DFT results

[HISS] tetragonal Au2AgZn (P4/mmm, No. 123), at 8 gigapascals: atomic volume = 15.7 Å^3/atom
[GGA-PBEsol] trigonal Hg2BeSSe2 (P3m1, No. 156): atomic volume = 23.4 Å^3/atom
[GFN1-xTB (tight binding)] zinc-blende boron phosphide (F-43m, No. 216), -1.2% isotropic strain within the (111) plane: atomic volume = 11.7 Å^3/atom; vs measured: unstrained BP (F-43m): volume 11.77 Å³/atom (diffraction)
[SevenNet-l3i5 (machine-learned potential)] monoclinic PtAu3 (C2/m, No. 12), -1.2% isotropic strain within the (001) plane: atomic volume = 17.3 Å^3/atom
[r2SCAN+SOC] Ta2MoAsP2 (Amm2): atomic volume = 15.9 Å^3/atom
[GGA-PBEsol] rhombohedral Mg2Zn5S7 (R3m, No. 160): atomic volume = 20.1 Å^3/atom
[PET-MAD-S 1.6+D3(BJ) (machine-learned potential)] La3CuSnSe7 (P63), -1.5% uniaxial strain along [11-20]: atomic volume = 25.8 Å^3/atom
[HSE] tetragonal Nb3Pd2 (I4/mmm, No. 139), -3% isotropic strain within the (001) plane: atomic volume = 15.7 Å^3/atom
[DFT-LDA] CuGeAsTe (R3m): atomic volume = 23.7 Å^3/atom
[HSE] monoclinic InGa3P4 (Pm, No. 6), at 6 gigapascals: atomic volume = 20.3 Å^3/atom
[HISS] Sc3CoIn2 (P4/mmm): atomic volume = 20.4 Å^3/atom
[r²SCAN] Ta2WTi2C5 (P3m1): atomic volume = 11.0 Å^3/atom
[r²SCAN] Y3Co2Ga (P4/mmm), -2.25% biaxial strain in the (001) plane: atomic volume = 20.2 Å^3/atom
[GGA-PBEsol] CdO (P63mc): atomic volume = 16.1 Å^3/atom; vs measured: CdO (Fm-3m): volume 12.95 Å³/atom (diffraction)
[r²SCAN] rhombohedral Mg3Zn2O5 (R-3m, No. 166), -0.8% isotropic strain within the (0001) plane: atomic volume = 9.3 Å^3/atom
[GGA-PBEsol] AlInN2 (P-4m2): atomic volume = 12.8 Å^3/atom